Simulation summary

According to r²SCAN, tetragonal Pt$_{2}$AuZn$_{2}$ (space group P4/mbm) has a calculated band gap of 0.00 eV.

At the r²SCAN+U level, orthorhombic Fe$_{3}$O$_{2}$F$_{2}$ (space group Pmma) shows an effective density of valence states at 300 K of 5.1e+20 per cm³, a distance to the next valence band of its spin of 0.02 eV and a distance to the valence top of the other spin of 0.28 eV.

At the r²SCAN+rVV10 level, monoclinic C$_{4}$H$_{6}$Cl$_{2}$CuN$_{2}$O$_{2}$ (space group Pc) shows a mean electron effective mass of 42.00 electron masses.

At the r²SCAN+U level, monoclinic SrCa$_{7}$Mn$_{5}$Ti$_{3}$O$_{24}$ (space group Cm) shows a formation energy of -2.87 eV per atom.

At the r²SCAN level, Mn4Fe2P3 (space group Amm2) shows a net magnetic moment of 1.28 μB per atom.

According to r²SCAN, AgTiS2 (space group P63/mmc) has a formation energy of -1.06 eV per atom.

At the r²SCAN+U level, Tl2Pb2NpO6 (space group C2/m) shows an electrons per atom (filled shells, Pb 6p) of 1.0, a band centre from the valence band top (filled shells, Pb 6p) of -2.88 eV, an electrons per atom (filled shells, Np 6d) of 1.7, a band centre from the valence band top (filled shells, Np 6d) of -3.68 eV, an electrons per atom (filled shells, Np 5f) of 3.6 and a band centre from the valence band top (filled shells, Np 5f) of -1.40 eV.

In the lab, SrSO4 (Pnma) shows a volume of 12.78 Å³/atom (diffraction). According to r²SCAN, monoclinic SrSO$_{4}$ (space group P2$_{1}$/c) has a volume of 13.3 Å³ per atom.

According to r²SCAN+rVV10, monoclinic C$_{16}$H$_{12}$F$_{5}$NO$_{2}$ (space group P2$_{1}$) has an electrons per atom (filled shells, C 2p) of 2.5, a band centre from the valence band top (filled shells, C 2p) of -5.34 eV, an electrons per atom (filled shells, H 1s) of 0.6, a band centre from the valence band top (filled shells, H 1s) of -5.32 eV, an electrons per atom (filled shells, O 2p) of 4.4 and a band centre from the valence band top (filled shells, O 2p) of -4.07 eV.

At the r²SCAN+U level, trigonal KNaMoF$_{6}$ (space group P-31c) shows a quadrupole coupling size (Na) of 1.10 MHz, a highest NQR line (Na) of 0.550 MHz, a field gradient Vzz (Mo) of 19.8 ×10²¹ V/m², a field gradient's asymmetry (Mo) of 0.00, a quadrupole coupling size (Mo) of 10.5 MHz and a highest NQR line (Mo) of 3.16 MHz.

At the r²SCAN level, La5Ge3Se (space group P63/mcm) shows a field gradient Vzz (Ge) of 6.96 ×10²¹ V/m², a field gradient's asymmetry (Ge) of 0.19, a quadrupole coupling size (Ge) of 33.0 MHz, a highest NQR line (Ge) of 5.48 MHz, a field gradient Vzz (Se) of -1.82 ×10²¹ V/m² and a field gradient's asymmetry (Se) of 0.00.

According to r²SCAN, monoclinic Mg$_{8}$Pd$_{2}$Zn (space group C2/m) has a permittivity at 633 nm (ε1) of -23 and a permittivity at 633 nm (ε2) of 16.

At the r²SCAN+U level, monoclinic Sr$_{4}$LaMn$_{5}$O$_{13}$ (space group P2/m) shows a formation energy of -2.66 eV per atom.

At the r²SCAN level, orthorhombic ordered Ba$_{0.5}$Sr$_{0.5}$In$_{0.5}$Ga$_{0.5}$ (space group Amm2) shows an absorption of a small sphere in water (400 to 700 nm) of 27 μm²/μm³ and an absorption of a small sphere in water (700 to 1350 nm) of 7.5 μm²/μm³.

At the r²SCAN+U shifted to the HSE06 gap level, MoCoSr2O6 (space group P-1, #2) shows a refractive index at long wavelengths of 2.32, an electronic permittivity of 5.38, a refractive index at 589 nm of 2.49, a birefringence at long wavelengths of 0.010, a birefringence at 589 nm of 0.017 and an onset of direct absorption at 1 per μm of 2.80 eV.

According to r²SCAN+rVV10, C10H11CoNO8 (space group P21) has an electrons per atom (filled shells, N 2p) of 3.7, a band centre from the valence band top (filled shells, N 2p) of -6.65 eV, an electrons per atom (filled shells, H 1s) of 0.5, a band centre from the valence band top (filled shells, H 1s) of -7.50 eV, an electrons per atom (filled shells, Co 3d) of 7.2 and a band centre from the valence band top (filled shells, Co 3d) of -1.95 eV.